crystal  space group  system  theory  atomic volume [Å^3/atom]  experiment
monoclinic Cu4Ge2TeSSe4  Cm, monoclinic  1 + 1 superlattice  rSCAN  21.8  -
orthorhombic aluminium (Al)  Cmcm, orthorhombic  -  WC  17.4  Al (Fm-3m): volume = 16.41 Å³/atom (diffraction)
Zr2TeSe  Pmc21  1 + 1 superlattice  r2SCAN  22.9  -
trigonal Ni2Fe  P-3m1, trigonal  -  PBEsol  10.6  -
tetragonal tantalum disilicide (TaSi2)  I4/mmm, tetragonal  -  rMS-RPBEl  14.5  TaSi2 (P6422): volume = 14.47 Å³/atom (diffraction)
Gd2BiO2  I4/mmm  -  HSE06  20.9  -
orthorhombic AuAgTi2  Pmm2, orthorhombic  1 + 1 superlattice  EAM (force field)  17.8  -
Cu2AuGaSe4  I-42m  -  PBEsol  21.8  -
bromargyrite (silver monobromide)  -  -  PBEsol  22.8  volume = 24.07 Å³/atom (diffraction)
orthorhombic SnInTi6  Pmm2, orthorhombic  1 + 1 superlattice  r2SCAN  18.0  -
trigonal Co2PtIr3  P3m1, trigonal  -  PET-OMat-S (machine-learned potential)  13.7  -
tetragonal Hf2Ge  I4/mcm, tetragonal  -  PET-MAD-S 1.6 (machine-learned potential)  19.1  -
orthorhombic Li4SiGeTe6  Pmm2, orthorhombic  2 + 2 superlattice  HSE06  29.7  -
SrCaMgH6  P3m1  1 + 1 superlattice  HSE06  11.3  -
cubic Y3MgC  Pm-3m, cubic  -  MACE-MPA-0 (machine-learned potential)  24.5  -
BaSrLa2N2O2  R3m  2 + 2 superlattice  PBEsol  18.5  -